When PbFCl-type LaSeF is calculated with DD-r2SCANH with spin-orbit coupling, the calculated band gap is 2.37 eV. Experiment gives LaSeF (P4/nmm) a band gap of 2.2 eV.
We ran r2SCAN+U, with Eu²⁺ and U = 5 eV on monoclinic Eu₂PO₃N in P2₁/m, No. 11 and found that its position of the lowest empty 4f level by r2SCAN+U is 11.2 eV and its position of the highest filled 4f level by r2SCAN+U is 1.0 eV.
When monoclinic SnS₂O₇ in Cc, No. 9 is calculated with GGA-PBE, the net moment is 0.00 μB per atom.
We ran r²SCAN on hexagonal SrIr₂In₃ in P6/mmm, No. 191 and found that its net moment is 0.00 μB per atom.
When tetragonal KAl₂Ge₂ in I4/mmm, No. 139 is calculated with r²SCAN, the net moment is 0.00 μB per atom.
We ran r²SCAN on trigonal CoAuSb₂ in P3̄m1, No. 164 (remark: the magnetic order is undecided) and found that its net moment is 0.15 μB per atom.
When monoclinic CuAuS₄ in P2₁/m, No. 11 is calculated with r2SCAN+rVV10, the energy of formation is -0.05 eV per atom.
We ran r²SCAN on hexagonal Nb₃VS₆ in P6₃22, No. 182 and found that its density is 4.87 g/cm³, its energy above competing phases is -49 meV/atom, its cohesive energy is 5.58 eV/atom and its states at Fermi level is 0.04 per eV per atom.
We ran GW (G0W0 from r2SCAN) on monoclinic ordered K₂Mg₀.₅Zn₀.₅Sn in C2/m, No. 12 (start: r²SCAN) and found that its calculated band gap is 0.81 eV.
When rhombohedral Na₂OsNbO₆ in R3̄, No. 148 is calculated with r²SCAN, the energy of formation is -2.09 eV per atom.
We ran r²SCAN on monoclinic MnPdH₃ in C2/c, No. 15 and found that its net moment is 0.00 μB per atom.
When Cs2Sn2Se2S3 in R3 is calculated with r2SCAN+rVV10, the volume is 35.2 Å³ per atom.
When triclinic (C₄H₆O₄)(Br₂) in P1̄, No. 2 is calculated with r2SCAN+D4, the density is 2.22 g/cm³.
We ran r²SCAN on tetragonal KNi₄Al₂As₂ in I4/mmm, No. 139 and found that its density is 5.45 g/cm³, its cohesive energy is 4.09 eV/atom and its states at Fermi level is 0.652 per eV per atom.
We ran GGA-PBE on trigonal Fe₃CoPt₂ in P3̄m1, No. 164 and found that its volume is 13.5 Å³ per atom.
When orthorhombic CoPd₂O₄ in Imma, No. 74 is calculated with r2SCAN+U, the density is 6.79 g/cm³, the energy above competing phases is 129 meV/atom and the states at Fermi level is 0.03 per eV per atom.
We ran r2SCAN+U on orthorhombic Ca₂MnO₃ in Immm, No. 71 and found that its calculated least direct gap is 3.48 eV.
When HfCoH6 in F-43m is calculated with r²SCAN, the calculated band gap is 0.00 eV.
We ran r2SCAN+U on monoclinic CuMnF₄ in C2/m, No. 12 (remark: the magnetic order is undecided) and found that its lead of parallel spins over the best other order is -28 meV per magnetic atom.
When monoclinic RbMnTi₂O₆ in C2/m, No. 12 is calculated with r2SCAN+U+rVV10, the density is 4.04 g/cm³ and the energy above competing phases is 12 meV/atom.
When monoclinic Ca₂MnTiO₆ in P2₁/c, No. 14 is calculated with r2SCAN+U, the shear modulus is 114 GPa and the Young's modulus is 287 GPa.
When tetragonal Re₂CuSnSb₄ in I4̄2m, No. 121 is calculated with r²SCAN, the density is 7.59 g/cm³, the energy above competing phases is 723 meV/atom, the cohesive energy is 3.33 eV/atom and the states at Fermi level is 0.72 per eV per atom.
We ran HSE06+D3 on triclinic ZnAsO₂Br in P1, No. 1 and found that its calculated least direct gap is 4.19 eV, its density is 4.50 g/cm³ and its energy above competing phases is 27 meV/atom.
We ran r²SCAN on monoclinic K₃NiO₂(O₂)₂ in C2/c, No. 15 and found that its calculated band gap is 0.39 eV.
We ran r²SCAN on tetragonal Na₄HgCd₂Ga in P4̄m2, No. 115 (spin polarisation off) and found that its energy of formation is -0.14 eV per atom.
We ran r²SCAN on hexagonal Si in P6₁22, No. 178 and found that its energy of formation is 0.07 eV per atom.
We ran HSE on orthorhombic Ag₂HgS₂ in Pnnm, No. 58 and found that its calculated least direct gap is 1.42 eV.
When hexagonal RbF in P6₃/mmc, No. 194 is calculated with GGA-PBE, the volume is 28.5 Å³ per atom. Experiment gives RbF (Fm-3m) a volume of 22.43 Å³/atom (diffraction).
We ran HSE on high-pressure clinoenstatite (MgSiO3) in C2/c and found that its calculated band gap is 6.66 eV. In the lab, MgSiO3 (enstatite, Pbca) shows a band gap of 8.8 eV (300 K, normal-incidence specular reflectance).
We ran GGA-PBE on cubic CuCr₂O₄ and found that its energy of formation is -1.60 eV per atom. Experimentally, CuCr2O4 (tetragonal, I41/amd) has a formation enthalpy of -1293.3 kJ/mol (298 K).
When tetragonal BaPdCl₄ in P4₂/mmc, No. 131 is calculated with r2SCAN+rVV10, the density is 3.41 g/cm³, the energy above competing phases is 60 meV/atom and the cohesive energy is 3.80 eV/atom.
We ran r2SCAN+rVV10 on rhombohedral Zr₂PTe₂ in R3̄m, No. 166 and found that its density is 6.19 g/cm³, its energy above competing phases is -24 meV/atom, its cohesive energy is 5.39 eV/atom and its states at Fermi level is 0.34 per eV per atom.